N12 gives Sr2ZnAsBi (Cmc21) an average volume per atom of 30 A^3/atom.
PET-MAD-S 1.6 (machine-learned potential) predicts that A15 Cr<sub>3</sub>Pt (Pm-3n, No. 223) (under an applied pressure of 6 GPa) has an average volume per atom of 12 A^3/atom. Experimentally, Cr3Pt (Pm-3n) at ambient pressure has a volume of 13.03 Å³/atom (diffraction).
SOGGA predicts that PtAl3 (R-3m) has an average volume per atom of 15 A^3/atom.
PET-MAD-S 1.6 (machine-learned potential) predicts that LaAuSi (Pmmm, No. 47) has an average volume per atom of 23 A^3/atom.